{"formula": "NbRuB2", "sg": "Pmc21", "case": "(011) surface", "xc": "GGA-PBEsol", "surface energy per unit area [J/m^2]": 2.88}
{"formula": "cubic indium(I) chloride", "sg": "Fm-3m", "xc": "optB86b-vdW", "mean atomic volume [Å^3/atom]": 32.0, "measured": "InCl (P213): volume 29.56 Å³/atom (diffraction)"}
{"formula": "tetragonal Cu6HgTi2Se8", "sg": "P-4m2", "xc": "HSE", "formation energy per atom [eV per atom]": -0.64}
{"formula": "Bi2Sb2Te3", "sg": "R-3m", "xc": "HSE", "calculated band-gap energy [eV]": 0.00}
{"formula": "cubic ThMgNi4", "sg": "F-43m", "xc": "r²SCAN", "density [g cm⁻³]": 9.33, "energy relative to the most stable decomposition products [meV/atom]": -27, "cohesive energy per atom [eV per atom]": 4.73, "density of states at the Fermi level [per eV per atom]": 0.36}
{"formula": "Sc2TlC", "sg": "R-3m", "case": "spin-orbit: if heavy", "xc": "the bands' velocities (r2SCAN, with PBEsol's spin-orbit correction)", "ωp (r2SCAN + SOC correction, if any) [eV]": 3.16}
{"formula": "triclinic PbBi6O12", "sg": "P-1", "case": "(-111) facet", "xc": "r²SCAN", "remark": "perhaps lowered by a distortion", "surface energy per unit area [J/m^2]": 0.31}
{"formula": "cubic scandium monoxide", "sg": "Fm-3m", "xc": "r²SCAN", "absolute reflectance anisotropy between polarizations at 633 nm [points]": 0, "⟨ε2^inter⟩ (λ = 800–2500 nm)": 2.8, "mean absorption cross section per unit volume of a small sphere in water at wavelengths from 700 to 1350 nm [μm² per μm³]": 1.1, "mean absorption cross section per unit volume of a small sphere in water at wavelengths from 400 to 700 nm [μm² per μm³]": 91.9}
{"formula": "K3AgAl4O8", "sg": "P21/c", "xc": "r2SCAN+rVV10", "formation energy per atom [eV per atom]": -2.66}
{"formula": "ZnO", "sg": "P63mc", "xc": "a fit to the RPA's screening (on r2SCAN's bands)", "range-separation parameter μ [Å⁻¹]": 1.39}
{"formula": "tetragonal beryllium sulfide", "sg": "P4_2/mnm", "xc": "MPB, on r2SCAN+rVV10 with the gap of HSE06", "minimum wavelength for anomalous GVD in a waveguide [nm]": 561}
{"formula": "rhombohedral Y6BeI12", "sg": "R-3", "xc": "r²SCAN", "net magnetic moment μ [μ_B/atom]": 0.00}
{"formula": "2H-tungsten sulfoselenide", "xc": "r2SCAN+rVV10", "K0 [GPa]": 57}
{"formula": "tetragonal LiBiSiS4", "sg": "P4/nnc", "xc": "r²SCAN", "density [g cm⁻³]": 3.80, "cohesive energy per atom [eV per atom]": 3.69}
{"formula": "orthorhombic IrAlSi", "sg": "Aea2", "xc": "r²SCAN", "mean atomic volume [Å^3/atom]": 14.8}
{"formula": "rhombohedral Cu3Au3Ta2Te8", "sg": "R3m", "case": "temperature: 600, bands: hse06, carriers: electrons, doping: 19", "xc": "AMSET without the carriers' screening of phonons (r2SCAN's bands fitted to HSE06's, with spin-orbit coupling)", "electron mobility at 600 K (AMSET) [cm² V⁻¹ s⁻¹]": 15, "μe (AMSET, 600 K, second-best axis) [cm² V⁻¹ s⁻¹]": 14, "ratio of POP to total scattering rate for electrons in the pristine crystal at T = 600 K [%]": 78, "inverse electron lifetime due to polar phonons in the impurity-free crystal at 600 K [per ps]": 49.0, "AMSET carrier mobility at an n-type doping level of 10¹⁹ cm⁻³ and T = 600 K [cm² V⁻¹ s⁻¹]": 10, "electrical conductivity at an electron concentration of 10¹⁹ cm⁻³ and 600 K (AMSET) [S/cm]": 16}
{"formula": "orthorhombic ordered Hf0.5Ti0.5B", "sg": "Pmc2_1", "xc": "r²SCAN", "density [g cm⁻³]": 8.72, "energy relative to the most stable decomposition products [meV/atom]": 28, "cohesive energy per atom [eV per atom]": 6.68, "density of states at the Fermi level [per eV per atom]": 0.44}
{"formula": "trigonal KPrSnTe3", "sg": "P3m1", "case": "(11-20) facet", "xc": "r2SCAN+rVV10", "surface energy per unit area [J/m^2]": 0.57}
{"formula": "hexagonal Mo4BS8Br3", "sg": "P-6", "xc": "r2SCAN+rVV10", "formation energy per atom [eV per atom]": -0.87}
{"formula": "HfZrCl8", "sg": "P2", "xc": "r2SCAN+rVV10", "formation energy per atom [eV per atom]": -2.17}
{"formula": "tetragonal ScBeSi", "sg": "P4/nmm", "xc": "r²SCAN", "mean atomic volume [Å^3/atom]": 14.8}
{"formula": "monoclinic Pb3Cu8ZnO8", "sg": "P2/c", "xc": "r2SCAN+U", "formation energy per atom [eV per atom]": -0.87}
{"formula": "RuAlB", "sg": "Cmcm", "xc": "HSE", "calculated band-gap energy [eV]": 0.00}
{"formula": "Fe7Ga5Al19", "sg": "Pm", "case": "(100) surface, no spin", "xc": "r²SCAN", "surface energy per unit area [J/m^2]": 1.50}